## orthorhombic Ge2PdPt5Si [Amm2, no. 38], (010) slab, 17.1 Å slab
HSE06 hybrid DFT results
remark: doubtful: it includes the strain energy of another functional's geometry
surface energy: 1.47 J/m2

## MnMoO6Te, Cl dopant on an O site (Cl_O) (3-fold site) in a sheet, 1 out of 24
HSE03 results
remark: not the ground state; doubtful
electron affinity: 4.68 eV

## hexagonal ordered HfAs0.5P0.5 [P6_3/mmc, no. 194], (11-20) slab, 9.2 Å slab
DFT-LDA results
density of states within about 0.2 eV of the Fermi level: 0.472 states/eV per atom

## rhombohedral AgRu2Y4 [R-3m, no. 166], (0001) slab, 7.7 Å slab
DFT (PBEsol) results
calculated band gap: 0.00 eV

## TiNiAl5 [R3m], Hf substituting for Ti, 1 in 4
MACE-MPA-0 (machine-learned potential) results
substitution energy: 0.28 eV

## tetragonal Ir3MgZr2 [P4/mmm, no. 123]
DFT (PBEsol) results
lowest optical phonon at the zone centre (negative if imaginary): 82.80 cm⁻¹

## monoclinic Ga6P5Sb [Cm, no. 8], In dopant on a Ga site (In_Ga) (site 1 of 4), 1 out of 18
DFT-LDA results
remark: doubtful: it includes the strain energy of another functional's geometry
substitution energy: 0.27 eV

## trigonal FeINaO6 [P312, no. 149], (11-20) slab, 10.0 Å slab
r2SCAN meta-GGA results
surface energy: 1.14 J/m2

## tetragonal Ag5BrF4 [I4/m, no. 87], (100) slab, 11.7 Å slab
BEEF-vdW results
calculated band gap: 0.58 eV

## cubic FeO6Ra2Ta [Fm-3m, no. 225]
r2SCAN+rVV10 results
remark: not the ground state
largest spin moment on one atom: 4.093 μB

## tetragonal ordered LiIn0.5Ga0.5S2 [I-4, no. 82], Ge dopant on an In site (Ge_In), 1 out of 4
r2SCAN meta-GGA results
net spin moment of the cell: 1 μB
largest spin moment on one atom: 0.196 μB

## BaCa2P2 [P-3m1], (10-11) surface, 3.6 Å film
HISS results
ionization potential: 3.64 eV

## CaSnO3 [Cmcm], (110) surface, 9.0 Å film
optB86b-vdW results
electron affinity: 4.17 eV

## monoclinic ordered MgIn0.5Al1.5O4 [C2/m, no. 12], Sc dopant on an Al site (Sc_Al) (4-fold site), 1 out of 6
HSE06 hybrid DFT results
remark: doubtful: it includes the strain energy of another functional's geometry
substitution energy: -1.01 eV

## orthorhombic germanium dioxide (GeO2) [Ima2, no. 46], neutral vacant O site (Va_O) (site 2 of 3), 36-atom simulation cell, Ge-rich chemical potentials
r2SCAN+rVV10 results
formation energy: 0.94 eV

## KTcO3 [P21/m], (001) surface, 13.0 Å film
DFT (PBEsol) results
electron affinity: 2.61 eV

## tetragonal PtRh8 [I4/mmm, no. 139], (100) slab, 8.1 Å slab
r2SCAN meta-GGA results
mean distance to the nearest neighbour: 2.580 Å
distance between the film's outermost nuclei: 6.483 Å
shortest distance between two atoms: 2.531 Å

## monoclinic Br4MnPb [P2/m, no. 10]
HLE16 results
remark: doubtful
electron effective mass: 5.02 m_e

## monoclinic GaIn3N6Sc2 [C2/m, no. 12], neutral Ga-on-Sc antisite defect (Ga_Sc), periodic cell with 36 atoms
DD-PBE0 results
remark: doubtful: the cells may differ in a second way, such as a distortion that only some of them made, so their differences needn't come from the stated change
calculated widest gap near the Fermi level: 1.296 eV
calculated gap between filled and empty levels: 1.296 eV

## orthorhombic GaPt2Sc2 [Immm, no. 71], (100) slab, 8.5 Å slab
DFT (PBEsol) results
calculated band gap: 0.00 eV

## rhombohedral ordered Mg0.25Cd0.75S0.5Se0.5 [R3m, no. 160], Ag dopant on a Mg site (Ag_Mg), 1 out of 4
r2SCAN meta-GGA results
remark: doubtful: the moment doesn't fit the electron count, so bands are partly filled on this k-mesh
net spin moment of the cell: 0.556 μB
largest spin moment on one atom: 0.143 μB

## cubic Ru9Sb8Zn7 [Fm-3m, no. 225]
r2SCAN meta-GGA results
lattice constant a: 11.90 Å
observed: a = 11.906 Å (293 K, diffraction)

## trigonal F2O6P2Ti [P-3, no. 147], Sb dopant on a P site (Sb_P), 1 out of 6
PET-OMat-S+D3(BJ) (machine-learned potential) results
substitution energy: 4.53 eV

## monoclinic sulfur trioxide (SO3) [P2_1/c, no. 14], Sn dopant on a S site (Sn_S), 1 out of 8
r2SCAN+D3(BJ) results
calculated widest gap near the Fermi level: 1.917 eV
calculated gap between filled and empty levels: 1.779 eV